Simulation summary

Crystal	Space group	System	measured	Theory	Remark	Result
CsHoSe2	R-3m	-	-	DFT-PBEsol	-	maximum local spin moment 3.787 μ_B
CuSb2Sr	P4/nmm	lattice parameters set to CaCuSb2 values	-	DFT-r2SCAN	-	mean density of states in a window of roughly ±0.2 eV centred on E_F 0.426 states/eV per atom
HfFeAs	P-62m	-	-	DFT-HSE06	not the ground state	mean density of states in a window of roughly ±0.2 eV centred on E_F 0.395 states/eV per atom; degree of spin polarisation around E_F 44.43 %; maximum local spin moment 2.795 μ_B
CsO4Rb2Tc	I-4	-	-	PET-OMat-S (machine-learned potential)	-	average volume per atom 24 A^3/atom
AgGaO4Zn2	I-42m	external pressure of 16 GPa	-	DFT-PBEsol	-	mean density of states in a window of roughly ±0.2 eV centred on E_F 0.157 states/eV per atom
In3KP2Te2	P-4m2	-	-	DFT-PBEsol	without LO-TO splitting	highest phonon wavenumber at q = 0 (without LO–TO splitting) 305 cm^-1
indium sesquioxide	C2/m	external pressure of 8 GPa	In2O3 (R-3c) at ambient pressure: volume 12.61 Å³/atom (diffraction)	PET-OMAD-S (machine-learned potential)	-	average volume per atom 12 A^3/atom
InNi4SbSn2	Pmm2	lattice parameters set to Au4InSn2Sb values	-	r2SCAN+rVV10	doubtful: a control may not isolate what it is meant to, or may not be quite as described	mean density of states in a window of roughly ±0.2 eV centred on E_F 0.870 states/eV per atom
CFe2SnW	P4/mmm	-	-	DFT-r2SCAN	-	crystal density 10.81 g cm⁻³; average distance from each atom to its closest neighbor 2.170 Å; lattice parameter a 3.979 Å; cell length c 4.136 Å; average distance from the W site to its 2 nearest neighbors 2.068 Å
AsF5Fr2O	I4mm	-0.8% uniaxial deformation along [110]	-	DFT-PBEsol	-	calculated band gap 3.1 eV
Cd5Hg3S8	P3m1	-	-	DFT-r2SCAN	-	lattice parameter a 4.181 Å; cell length c 27.20 Å; crystal density 5.727 g cm⁻³; average distance from each atom to its closest neighbor 2.554 Å; d_min(Hg–first shell) 2.564 Å; distance from Hg to its farthest first-shell neighbor 2.576 Å
GeHf3Si2V3	P-62m	-	-	DFT-PBEsol	-	mean density of states in a window of roughly ±0.2 eV centred on E_F 0.999 states/eV per atom; degree of spin polarisation around E_F 48.46 %; isotropic shear modulus μ (Hill approximation) 84.15 GPa; Young's modulus E in the Hill approximation 216.7 GPa; elastic constant C11 272.1 GPa; elastic constant C12 111.2 GPa